DFT results

optB88-vdW run on MgHg3ZnTe5 (Imm2), (100) surface, 6.8 Å film finished: ionization energy = 5.1 eV
DFT-PBE run on monoclinic ordered AlP0.6Sb0.4 (C2) (remark: doubtful) finished: electron effective mass m* = 0.33 mₑ
DFT-r2SCAN run on rhombohedral Nb2WMo2(0001) slab (R-3m), 13.8 Å thick finished: work function φ = 3.8 eV
DFT-PBE run on tetragonal ordered MgSn0.5Si0.5N2 (I-4) finished: m_h* (harmonic average over directions) = 1.091 mₑ, polycrystalline shear modulus in the Voigt-Reuss-Hill approximation = 77.57 GPa, E_Hill = 197.3 GPa, stiffness matrix element C11 = 218.5 GPa, stiffness matrix element C12 = 95.89 GPa
PBE+D3(BJ) run on trigonal tin dioxide (SnO2) (P-3m1), two-dimensional crystal, 1 ML finished: ΔE_f = -1.4 eV/atom
PBE+D3(BJ) run on 2H-NbS2 (P63/mmc) finished: average volume per atom = 19 A^3/atom
DFT-PBEsol run on akimotoite (MgSiO3) (R-3), (0001) surface, 9.1 Å film finished: E_vac − E_CBM = 1.1 eV
SCAN run on LiSb (P4/mmm), Au substituting for Li, 1 in 16 (remark: doubtful) finished: ΔE_sub = 1.5 eV
DFT-PBEsol run on Ti4CN (Cmmm), Mo substituting for Ti (next to 2 C and 1 N), 1 in 16 finished: ΔE_sub = 0.6 eV
WC run on MnP-type platinum silicide(001) slab, 9.0 Å thick (remark: doubtful: it includes the strain energy of another functional's geometry) finished: surface energy per unit area = 1.8 J/m²
mBJ run on tetragonal zinc chromite (ZnCr2O4) (I41/amd), neutral O_i defect, 28 atoms per supercell finished: net spin magnetisation per cell = 0.000 Bohr magnetons, largest atomic spin magnetic moment = 2.735 Bohr magnetons
DFT-HSE06 run on monoclinic ordered Zr0.25Ti0.75O2 (C2/m) finished: calculated bandgap energy = 3.3 eV
GFN1-xTB (tight binding) run on orthorhombic ZrW6 (Fmmm) finished: average volume per atom = 18 A^3/atom
HSEsol run on CuInSeS (Cc), (010) surface, 11.9 Å film finished: calculated direct band gap = 1.451 eV; vs experiment: bulk CuInSeS (alloy, I-42d): band gap 1.2 eV
rev-vdW-DF2 run on tetragonal CdPb3O4 (P4mm), two-dimensional crystal, 1 ML finished: E_vac − E_CBM = 2.8 eV
SCAN run on tetragonal Ti3CrN4 (P4/mmm) finished: average DOS within approximately ±0.4 eV of the Fermi level = 0.531 states/eV per atom, spin polarization P close to the Fermi level = -3.30 %, largest atomic spin magnetic moment = 0.361 Bohr magnetons
DFT (LDA) run on arsenopyrite-type RuSbS (remark: doubtful: it includes the strain energy of another functional's geometry) finished: ΔE_f = -0.6 eV/atom
AM05 run on orthorhombic zinc metasilicate (ZnSiO3) (Imm2), neutral Zn_Si defect (site 2 of 2), 30-atom supercell, referenced to the pure elements (remark: doubtful: it includes the strain energy of another functional's geometry) finished: E_f = 7.1 eV
MACE-MPA-0 (machine-learned potential) run on AlCu (R-3m), (10-10) surface, 6.4 Å film finished: surface energy per unit area = 1.0 J/m²
DFT-PBE run on CoIr (P4/nmm), Mn substituting for Ir (next to 4 Co and 8 Ir), 25% Mn (remark: doubtful) finished: average distance from the impurity site to the 12 nearest atoms = 2.617 Å, change in average atomic volume = -2.215 %
DFT-PBEsol run on Zn4TeSe2S (P-42m) finished: cell length a = 5.676 Å, c lattice constant = 5.682 Å
DFT-r2SCAN run on CaF2-type platinum dialuminide(111) slab, 13.6 Å thick finished: average DOS within approximately ±0.2 eV of the Fermi level = 0.430 states/eV per atom
DFT-PBEsol run on BaSeS (Cc), (010) surface, 4.8 Å film finished: calculated direct band gap = 1.700 eV
HSE06@PBE run on phenacite-type germanium nitride(0001) slab, 6.2 Å thick finished: calculated bandgap energy = 2.1 eV
DFT-r2SCAN run on orthorhombic MoAl2(010) slab (Cmmm), 18.2 Å thick finished: work function φ = 4.3 eV
DFT-PBE run on cadmium (Cd), (001)-cut slab, thickness ~11 Å, Zn replacing the outermost Cd atoms finished: work function φ = 4.2 eV
DFT-PBE run on trigonal NbVN2 (P3m1) (remark: without LO-TO splitting) finished: ω_max(Γ) = 628 cm^-1
DFT-PBE run on MnCoSb4 (P2/m), (110) surface, 5.7 Å film finished: magnetic moment = 0.1 Bohr magnetons per atom
DFT-PBEsol run on α-PbO2-type titanium dioxide, neutral Li_i defect, supercell of 24 atoms, under titanium-rich conditions finished: E_f = -1.0 eV
DFT-PBEsol run on delafossite PtCoO2(11-20) slab, 7.0 Å thick finished: work function φ = 4.6 eV
DFT-r2SCAN run on MnP-type platinum monogermanide (remark: doubtful: it includes the strain energy of another functional's geometry) finished: ΔE_f = -0.5 eV/atom; vs experiment: formation enthalpy -91 kJ/mol (by direct synthesis calorimetry)
DFT-r2SCAN run on rhombohedral ordered IrSi0.25Ge0.75 (R3), neutral Ir_Ge defect, 32-atom supercell, referenced to the pure elements finished: E_f = 1.2 eV